First-principles data

crystal & symmetry & method & static dielectric constant κ & measured \\
\hline
Sc4N2S3 & C2/m & r2SCAN & 18 & - \\
Sr$_{3}$SiO & Imma & r2SCAN and r2SCAN+rVV10 & 29 & - \\
CsNdTe$_{2}$ (cesium neodymium telluride) & R$\bar{3}$m & r2SCAN and r2SCAN+rVV10 & 12 & - \\
K$_{2}$Co$_{3}$V$_{2}$O$_{8}$(OH)$_{2}$ & C2/m & r2SCAN+U and HSE06 & 8 & - \\
AlVO4 & P-1 & r2SCAN & 9 & - \\
InAlS$_{3}$ (indium aluminum sulfide) & Cmc2$_{1}$ & r2SCAN and r2SCAN+rVV10 & 11 & - \\
RbFe(SO4)2 & P-3 & r2SCAN+U and HSE06 & 8 & - \\
Sb$_{2}$S$_{3}$ & P$\bar{1}$ & r2SCAN and r2SCAN+rVV10 & 11 & Sb2S3 (stibnite, Pnma): static permittivity 15 (in the basal plane, 298 K, at 1 kHz) \\
Ba$_{2}$CaCuCr$_{2}$F$_{14}$ & C2/c & r2SCAN+U and HSE06 & 8 & - \\
C18H20CuN4O6 & P-1 & r2SCAN+rVV10 and HSE06 & 4 & - \\
GdScO$_{3}$ (gadolinium scandium oxide) & R$\bar{3}$ & r2SCAN and HSE06 & 18 & GdScO3 (Pnma): static permittivity 23.8 (capacitance at room temperature) \\
BiZn$_{2}$VO$_{6}$ (bismuth zinc vanadium oxide) & P$\bar{1}$ & r2SCAN & 15 & - \\